Within PBEsol, AlY2Sc3N6 (C2/m) is found to have a mean distance d_avg of the 6 nearest atoms from the Y site of 2.352 Å.
Within PET-MAD-S 1.6 (machine-learned potential), MoW2S9 (Cmmm) is found to have a volume per atom of 27.3 A^3/atom.
alpha-PbCsBr3 (at 0.5 GPa) was studied in PBE+D3, where its volume per atom equals 41.2 A^3/atom. Experiment gives PbCsBr3 (Pm-3m) at ambient pressure a volume of 40.45 Å³/atom (diffraction).
Within r²SCAN, Cu2CdZnF8 (Cccm) is found to have a net magnetic moment μ of 0.17 μB/atom.
Within PBE, HfSiO4 (P-3m1) (at 0.5 GPa) is found to have a direction-averaged hole mass mh (harmonic mean) of 1.374 m_e.
A 2D slab of HfSTe was studied in PBEsol, where its WF equals 5.29 eV.
Within r²SCAN+rVV10, GaIn3As4 (Pmm2) is found to have a polycrystalline shear wave velocity of 2.405 km/s and a θD^el of 267.1 K.
zinc-blende BP (F-43m) (-3% biaxial strain in the (001) plane) was studied in GFN1-xTB (tight binding), where its calculated min. direct gap equals 2.965 eV. As measured, BP (F-43m) has a smallest direct gap of 4.25 eV (film, photo- and electroreflectance).
rock-salt LiCl (+2% biaxial strain in the (111) plane) was studied in GW (G0W0 from LDA), where its calculated min. direct gap equals 8.922 eV. Measurements on unstrained LiCl (rock salt, Fm-3m) find a band gap of 9.4 eV (mostly low-temperature values).
Within PET-OMat-S (machine-learned potential), ZrSiC2 (P63mc) is found to have an elastic stiffness coefficient c44 of 36.31 GPa.
Rb2TaNbO6 (Pmm2) was studied in SevenNet-l3i5 (machine-learned potential), where its lowest zone-centre optic mode frequency (negative when imaginary) equals -27.17 cm^-1.
Zn11Cd (Pmm2) (+0.5% biaxial strain in the (100) plane) was studied in PBE, where its unit-cell parameter a equals 2.780 Å, its cell parameter along the b axis equals 13.97 Å, its c-axis length equals 4.866 Å, its density equals 7.304 g cm⁻³, its average nearest-neighbor distance equals 2.757 Å and its shortest Cd–X distance (X in the first shell) equals 2.780 Å.
Within PBEsol, GaAlO3 (Cm) (+2% biaxial strain in the (100) plane) is found to have a unit-cell parameter a of 11.83 Å, a cell parameter along the b axis of 3.042 Å, a c-axis length of 5.837 Å, a density of 4.729 g cm⁻³, an average nearest-neighbor distance of 1.836 Å and a shortest Ga–X distance (X in the first shell) of 1.832 Å.
Within PET-OMat-S+D3(BJ) (machine-learned potential), Al3BN4 (Pm) (at 4 GPa) is found to have a volume per atom of 9.1 A^3/atom.
Within r²SCAN, V5O12 (C2) is found to have a net magnetic moment μ of 0.06 μB/atom.
Within WC, In2GeSiO7 (Cm) is found to have a volume per atom of 12.5 A^3/atom.